Simulation summary

With DFT (PBEsol), we obtain for InAl2N3 (I-4m2) (remark: without LO-TO splitting) a top optical phonon of 714 cm-1.
Calculations on InBP2 (R-3m) with MACE-MPA-0 (machine-learned potential) (remark: without LO-TO splitting) yield a top optical phonon of 307 cm-1.
With DFT (PBEsol), we obtain for KF (Fm-3m) (at 10 GPa) (remark: without LO-TO splitting) a top optical phonon of 277 cm-1. Experiment gives KF (Fm-3m) at ambient pressure a highest zone-centre phonon of 185.8 cm⁻¹.
With DFT (PBEsol), we obtain for BaMg2 (P63/mmc) (remark: without LO-TO splitting) a top optical phonon of 227 cm-1.
With PET-MAD-S 1.6+D3(BJ) (machine-learned potential), we obtain for TiSiC2 (R3m) (remark: without LO-TO splitting) a top optical phonon of 799 cm-1.
Calculations on VRuSi (F-43m) with MACE-MPA-0 (machine-learned potential) (remark: without LO-TO splitting) yield a top optical phonon of 292 cm-1.
With EAM (force field), we obtain for hcp Ag (biaxially strained by -0.5% in the (0001) plane) (remark: without LO-TO splitting) a top optical phonon of 172 cm-1.
Calculations on NbGe3 (I4/mmm) with PET-OMat-S (machine-learned potential) (remark: without LO-TO splitting) yield a top optical phonon of 175 cm-1.
Calculations on Zr2VCN2 (P-3m1) with DFT (PBEsol) (remark: doubtful; without LO-TO splitting) yield a top optical phonon of 631 cm-1.
Calculations on HfZrAlN3 (I4mm) with PET-OMAD-S (machine-learned potential) (remark: without LO-TO splitting) yield a top optical phonon of 645 cm-1.
With r2SCAN meta-GGA, we obtain for Cd2ZnGe (F-43m) (remark: without LO-TO splitting) a top optical phonon of 105 cm-1.
With DFT (PBE), we obtain for rock-salt CaS (Fm-3m) (at 4 GPa) (remark: without LO-TO splitting) a top optical phonon of 246 cm-1. In experiments on CaS (Fm-3m) at ambient pressure, the highest zone-centre phonon is 229 cm⁻¹ (single crystal, infrared reflection).
Calculations on GaAl2P2As (P3m1) (biaxially strained by +3% in the (0001) plane) with DFT (PBEsol) (remark: without LO-TO splitting) yield a top optical phonon of 424 cm-1.
With EAM (force field), we obtain for Pt2CuAl (P4/mmm) (remark: doubtful: it relaxed to a cell whose proportions differ from the given one's by over 8%; without LO-TO splitting) a top optical phonon of 300 cm-1.
Calculations on ZnAl2Se4 (I-4) with DFT (PBEsol) (remark: without LO-TO splitting) yield a top optical phonon of 373 cm-1.
With DFT (PBEsol), we obtain for CaBe2P2 (P-3m1) (remark: without LO-TO splitting) a top optical phonon of 522 cm-1.
With DFT (PBEsol), we obtain for zinc blende AlAs (biaxially strained by +1.6% in the (111) plane) (remark: without LO-TO splitting) a top optical phonon of 349 cm-1. Experimentally, unstrained AlAs (zinc blende, F-43m) has a highest zone-centre phonon of 363 cm⁻¹ (Raman).
Calculations on ScInN2 (P4/nmm) with DFT (PBEsol) (remark: without LO-TO splitting) yield a top optical phonon of 586 cm-1.
Calculations on ZnGeN2 (R-3m) (-1.2% biaxial strain in the (0001) plane) with PET-MAD-S 1.6+D3(BJ) (machine-learned potential) (remark: without LO-TO splitting) yield a top optical phonon of 699 cm-1. Experimentally, unstrained ZnGeN2 (Pna21) has a highest zone-centre phonon of 785.9 cm⁻¹ (single crystal, polarized micro-Raman).
Calculations on MoCoAgCu (F-43m) with PET-OMat-S (machine-learned potential) (remark: without LO-TO splitting) yield a top optical phonon of 214 cm-1.
Calculations on alpha-GeTe (R3m) (biaxially strained by -2% in the (0001) plane) with PET-OMAD-S (machine-learned potential) (remark: without LO-TO splitting) yield a top optical phonon of 116 cm-1. In experiments on unstrained GeTe (rhombohedral ferroelectric, R3m), the highest zone-centre phonon is 127 cm⁻¹ (Raman scattering).
With DFT (PBEsol), we obtain for Mg2SSe (P-4m2) (remark: without LO-TO splitting) a top optical phonon of 326 cm-1.
Calculations on rock salt BaSe (Fm-3m) with DFT-LDA (remark: without LO-TO splitting) yield a top optical phonon of 112 cm-1. Measurements on BaSe (Fm-3m) find a highest zone-centre phonon of 100 cm⁻¹ (infrared reflection TO mode).
With DFT-LDA, we obtain for PtCuAl2 (P-6m2) (remark: without LO-TO splitting) a top optical phonon of 350 cm-1.
With DFT (PBEsol), we obtain for TaHf2C3 (P-3m1) (remark: without LO-TO splitting) a top optical phonon of 660 cm-1.
With DFT (PBEsol), we obtain for KTaO3 (Pm-3m) (at 15 GPa) (remark: without LO-TO splitting) a top optical phonon of 631 cm-1. Experimentally, KTaO3 (cubic perovskite, Pm-3m) at ambient pressure has a highest zone-centre phonon of 838 cm⁻¹ (232 K, infrared reflectance).
Calculations on Sr3NBi (Pm-3m) with DFT (PBEsol) (remark: without LO-TO splitting) yield a top optical phonon of 230 cm-1.
Calculations on TaWSi (P3m1) with DFT (PBEsol) (remark: without LO-TO splitting) yield a top optical phonon of 416 cm-1.
With DFT (PBEsol), we obtain for RuMo (P-3m1) (remark: without LO-TO splitting) a top optical phonon of 237 cm-1.
With DFT (PBEsol), we obtain for GaAlN2 (P4/mmm) (uniaxial [001] strain of -3%, laterally clamped) (remark: without LO-TO splitting) a top optical phonon of 715 cm-1.
With DFT (PBEsol), we obtain for LiIr (P-6m2) (remark: without LO-TO splitting) a top optical phonon of 453 cm-1.
With PET-OMAD-S (machine-learned potential), we obtain for HfMoN2 (P-6m2) (remark: without LO-TO splitting) a top optical phonon of 575 cm-1.